Simulation summary

We ran DFT-r2SCAN on cubic RuNb3 (Pm-3n, no. 223) and found that its volume is 17.0 Å³ per atom.

When hcp Ag (P63/mmc, no. 194) is calculated with DFT (LDA), the volume is 16.1 Å³ per atom. When Ag (P63/mmc) is measured, the volume is 17.81 Å³/atom (diffraction).

When hexagonal-diamond Ge (P63/mmc) (+3% uniaxial strain along [1-100]) is calculated with PET-MAD-S 1.6 (machine-learned potential), the volume is 23.4 Å³ per atom. Experimentally, unstrained Ge (Fd-3m) has a volume of 22.64 Å³/atom (298 K, diffraction).

We ran DFT-PBEsol on rhombohedral Al2PSb (R3m, no. 160) (at 2 GPa) and found that its volume is 23.8 Å³ per atom.

We ran GFN1-xTB (tight binding) on orthorhombic Al3InPAs3 (Pmm2, no. 25) (at 4 GPa) and found that its volume is 21.5 Å³ per atom.

We ran PBEsol+D3(BJ) on tetragonal TiCaLi2O4 (I-42m, no. 121) and found that its volume is 10.5 Å³ per atom.

When tetragonal Zr2Si (I4/mcm, no. 140) (-0.8% biaxial strain in the (001) plane) is calculated with DFT-HSE06, the volume is 19.0 Å³ per atom. In the lab, unstrained Zr2Si (I4/mcm) shows a volume of 19.29 Å³/atom (diffraction).

We ran MACE-MPA-0 (machine-learned potential) on tetragonal CoLaBaO4 (I4mm, no. 107) and found that its volume is 14.9 Å³ per atom.

When rhombohedral Ni3Zn2Si (R-3m, no. 166) is calculated with DFT-r2SCAN, the volume is 12.0 Å³ per atom.

When rhombohedral Cs2SN2 (R-3m, no. 166) is calculated with BEEF-vdW, the volume is 31.8 Å³ per atom.

When orthorhombic Ge2N2O (Imm2, no. 44) (+0.8% biaxial strain in the (001) plane) is calculated with DFT (LDA), the volume is 13.8 Å³ per atom. Experiment gives unstrained Ge2N2O (Cmc21) a volume of 13.68 Å³/atom (diffraction).

When zinc-blende ZnSe (F-43m) (+1% biaxial strain in the (110) plane) is calculated with TM, the volume is 22.6 Å³ per atom. In experiments on unstrained ZnSe (F-43m), the volume is 22.55 Å³/atom (diffraction).

We ran PET-OMat-S (machine-learned potential) on SnGe13 (I-4m2) and found that its volume is 24.8 Å³ per atom.

When rhombohedral MnNb3Ta2 (R-3m, no. 166) is calculated with MACE-MPA-0 (machine-learned potential), the volume is 17.4 Å³ per atom.

When rhombohedral ZrTe2 (R-3m, no. 166) is calculated with DFT (LDA), the volume is 29.4 Å³ per atom.

When tetragonal Bi2Mg4O (I4/mmm, no. 139) is calculated with MS-PBEl, the volume is 20.7 Å³ per atom.

When hexagonal GeSiC2 (P-6m2, no. 187) (at 3 GPa) is calculated with r2SCAN+rVV10, the volume is 13.8 Å³ per atom.

When tetragonal Mn2YSiP (I4mm, no. 107) is calculated with DFT-r2SCAN, the volume is 15.0 Å³ per atom.

When orthorhombic CaO2 (Immm, no. 71) (-1.5% biaxial strain in the (100) plane) is calculated with SCAN, the volume is 12.4 Å³ per atom.

When monoclinic MgMnSr2O2Se2 (Cm, no. 8) is calculated with PET-OMat-S (machine-learned potential), the volume is 22.4 Å³ per atom.

We ran PET-OMat-S (machine-learned potential) on tetragonal CoRuScP2 (I-4m2, no. 119) and found that its volume is 13.9 Å³ per atom.

We ran DFT-r2SCAN on tetragonal SrNa2SiO4 (I-42m, no. 121) and found that its volume is 13.1 Å³ per atom.

We ran MS-PBEl on hexagonal AuScGe (P63mc, no. 186) (+0.5% uniaxial strain along [11-20]) and found that its volume is 18.7 Å³ per atom. As measured, unstrained AuScGe (P63mc) has a volume of 18.34 Å³/atom (diffraction).

We ran DFT-r2SCAN on monoclinic NbTaZr2O8F2 (P2, no. 3) (+0.75% biaxial strain in the (001) plane) and found that its volume is 13.4 Å³ per atom.

We ran DFT-HSE06 on monoclinic Sr5BaSSe3Te2 (Cm, no. 8) and found that its volume is 33.4 Å³ per atom.

When tetragonal HgRbCsGeSe4 (I-4, no. 82) is calculated with DFT (LDA), the volume is 31.1 Å³ per atom.

When trigonal GeSi2 (P-3m1, no. 164) (+3% biaxial strain in the (0001) plane) is calculated with DFT-PBEsol, the volume is 21.8 Å³ per atom.

We ran DFT-r2SCAN on orthorhombic GaAgRhCa2 (Imm2, no. 44) and found that its volume is 22.0 Å³ per atom.

We ran MACE-MPA-0 (machine-learned potential) on tetragonal LaB2C2 (P4/mbm, no. 127) and found that its volume is 11.5 Å³ per atom. When it is measured, the volume is 11.55 Å³/atom (diffraction).

When SiSe2O6 (P21/c) is calculated with optPBE-vdW, the volume is 13.3 Å³ per atom.

When FeCoNi2 (P4/mmm) (-1% biaxial strain in the (001) plane) is calculated with DFT-HSE06, the volume is 11.2 Å³ per atom.

We ran rVV10 on trigonal PtZrS3Te (P3m1, no. 156) and found that its volume is 23.4 Å³ per atom.